DFT results

Within r2SCAN meta-GGA, a (001)-oriented surface of SrAg₂Bi₂ in P4/nmm, No. 129 is found to have a surface energy of 0.50 J/m2. Within derived from AMSET without the carriers' screening of phonons (r²SCAN's bands fitted to HSE06's, with spin-orbit coupling), and from the phonons' Boltzmann equation (r²SCAN+rVV10), Ba2InO3I in P4/nmm is found to have a peak figure of merit with holes at 600 K for the lattice scaled from 300 K of 0.041. yttrium orthoborate in Cmcm, No. 63 was studied in HSE06 hybrid DFT, where its computed band gap equals 7.08 eV. Hg4ZnS5 in R3m (start: HSE06, carriers: holes) was studied in G₀W₀@HSE06, with spin-orbit coupling where it matters, at 300 K, where its density-of-states mass of the holes by G0W0 equals 1.78 mₑ. Within r2SCAN meta-GGA, the (104) surface of LaCu2Ge2 in I4/mmm is found to have a surface energy of 1.13 J/m2. Y₃Pd₂Zn₉ in Immm, No. 71 was studied in r2SCAN meta-GGA, where its net magnetic moment equals 0.00 μB/atom. Within r2SCAN meta-GGA, Sr₂TaN₃ in C2/c, No. 15 is found to have a volume of 17.8 Å³/atom. Experimentally, it has a volume of 17.68 Å³/atom (diffraction). Within r²SCAN with the coupling to phonons, In₃SnO₆ in R3̄, No. 148 is found to have a Sommerfeld coefficient γ in r2SCAN of 2.56 mJ/(mol K²). Within r²SCAN+U, with independent particles, Na₂CuFeO₄ in P2/m, No. 10 (gap: own, wavelength: 365, period: 100, width: 30, height: 150) is found to have a film's refractive index n at 365 nm of 1.76 and a film's extinction coefficient k at 365 nm of 0.88. Within Boltzmann equation in PBEsol, InGaO₃ II (temperature: 300, grain: 20) is found to have a mean lattice thermal conductivity at 300 K by the Boltzmann equation in PBEsol of 21.47 W/(m K), a lattice thermal conductivity in its worst direction at 300 K by the Boltzmann equation in PBEsol of 20.36 W/(m K), a ratio of the best direction's lattice thermal conductivity to the worst's at 300 K by the Boltzmann equation in PBEsol of 1.08, a mean width of the phonons, as a share of their frequency, at 300 K by the Boltzmann equation in PBEsol of 1.70 %, a share of the lattice thermal conductivity that is tunnelling between modes at 300 K by the Boltzmann equation in PBEsol of 1.00 % and a mean lattice thermal conductivity in grains of 20 nm at 300 K by the Boltzmann equation in PBEsol of 6.45 W/(m K). bismuth oxytelluride in I4/mmm, No. 139 (gap: HSE06, wavelength: 365, period: 100, width: 30, height: 150) was studied in an index that was given by hand (remark: with an index that was given by hand), where its wire-grid extinction ratio at 365 nm equals 30.3 dB, its wire-grid transmittance at 365 nm equals 65 %, its film's refractive index n at 365 nm equals 2.86 and its film's extinction coefficient k at 365 nm equals 2.27. A (122)-oriented surface of Pd₄Cu₅Al in P1̄, No. 2 was studied in r2SCAN meta-GGA, where its surface energy equals 1.56 J/m2. A (100)-oriented surface of Ba₂ZnO₃ in C2/c, No. 15 was studied in r²SCAN+rVV10, where its surface energy equals 0.89 J/m2. Within Boltzmann equation in r²SCAN, Ba₃CoO₅ in P4/ncc, No. 130 (temperature: 300, grain: 50) is found to have a mean width of the phonons, as a share of their frequency, at 300 K by the Boltzmann equation in r2SCAN of 5.59 % and a share of the lattice thermal conductivity that is tunnelling between modes at 300 K by the Boltzmann equation in r2SCAN of 37.55 %. Within vdW-DF-cx, ruthenia in P4₂/mnm, No. 136 is found to have a net magnetic moment of 0.00 μB/atom. Within anisotropic Eliashberg theory in PBEsol, Sc5W2C7 in Cmmm is found to have a superconducting temperature by anisotropic Eliashberg theory of 0.0 K.